Computed values

At the rev-vdW-DF2 level, SnBiSbTe₄ (R3m, rhombohedral) shows a formation enthalpy of -0.22 eV/atom.
According to DFT (PBE), NbPdSi (Pnma) has a formation enthalpy of -0.69 eV/atom.
According to DFT (PBE), δ′-Ti₂N has a formation enthalpy of -1.37 eV/atom. Experiment gives Ti2N (P42/mnm) a formation enthalpy of -397.4 kJ/mol, or -1.373 eV/atom (handbook value quoted as experimental).
According to SCAN, HfZrTi₂O₈ (P2, monoclinic) (remark: doubtful: it includes the strain energy of another functional's geometry) has a formation enthalpy of -3.60 eV/atom.
At the r2SCAN meta-GGA level, Sr₂TiNbO₆ (P4/mmm, tetragonal) (remark: doubtful: it includes the strain energy of another functional's geometry) shows a formation enthalpy of -3.26 eV/atom.
At the PBE+D3(BJ) level, a 2D form of In₃GaTe₂Se₂ (Cm, monoclinic) (1 ML) shows a formation enthalpy of -0.30 eV/atom.
According to DFT-LDA, a 2D form of Al₂TeSe (R3m, rhombohedral) (1 ML) (remark: doubtful: it includes the strain energy of another functional's geometry) has a formation enthalpy of -0.44 eV/atom.
According to vdW-DF-cx, RuPt (P-6m2, hexagonal) (remark: doubtful: it includes the strain energy of another functional's geometry) has a formation enthalpy of 0.13 eV/atom.
According to optB88-vdW, a 2D form of Ta₃S₅Te (Cm, monoclinic) (1 ML) (remark: doubtful: it includes the strain energy of another functional's geometry) has a formation enthalpy of -1.06 eV/atom.
According to DFT (PBE), Sc2AlN3 (Immm) has a formation enthalpy of -1.65 eV/atom.
According to DFT (PBE), Ga2BAl3N6 (P31m) has a formation enthalpy of -0.97 eV/atom.
According to r²SCAN+D3(BJ), Sn₃SSe₅ (Cm, monoclinic) has a formation enthalpy of -0.46 eV/atom.